DFT results

- TaFe6Si6 (tantalum iron silicide) [P6/mmm]: PET-OMat-S (machine-learned potential) (remark: not the ground state) formation energy from the elements -0.4 eV atom⁻¹
- ordered CoGe0.125Si0.875 [Cm]: MACE-MPA-0 (machine-learned potential) formation energy from the elements -0.5 eV atom⁻¹
- Sr4AlNbO8 (strontium aluminum niobium oxide) [C2/m]: r2SCAN meta-GGA formation energy from the elements -3.2 eV atom⁻¹
- Ge1 Si5 [C2/m]: DFT (PBEsol) formation energy from the elements 0.0 eV atom⁻¹
- Al3N2As [P3m1]: SevenNet-0 (machine-learned potential) formation energy from the elements -0.8 eV atom⁻¹
- stannite Cu2ZnSnS4: DFT (PBE) formation energy from the elements -0.5 eV atom⁻¹ [experiment: Cu2ZnSnS4 (I-4): formation enthalpy = -468 kJ/mol, or -0.606 eV per atom (at 298 K, by reaction calorimetry from simple sulphides)]
- RuIr intermetallic [Cmmm]: LAK (remark: doubtful: it includes the strain energy of another functional's geometry) formation energy from the elements 0.3 eV atom⁻¹
- ordered PbS0.25Se0.75 [Pmm2]: DFT-LDA (remark: doubtful: it includes the strain energy of another functional's geometry) formation energy from the elements -0.5 eV atom⁻¹
- Ba1 O6 Sn1 Sr1 Zr1 [P42/mmc]: MACE-MPA-0 (machine-learned potential) formation energy from the elements -2.9 eV atom⁻¹
- C2 Si1 Zr1 [P3m1]: MACE-MPA-0 (machine-learned potential) formation energy from the elements 0.0 eV atom⁻¹
- C3 Nb1 Si1 Ta3 [Immm]: DFT (PBE) formation energy from the elements -0.2 eV atom⁻¹
- Mo1 S3 Se1 Ti1 [P3m1]: DFT (PBE) (remark: doubtful: it includes the strain energy of another functional's geometry) formation energy from the elements -0.9 eV atom⁻¹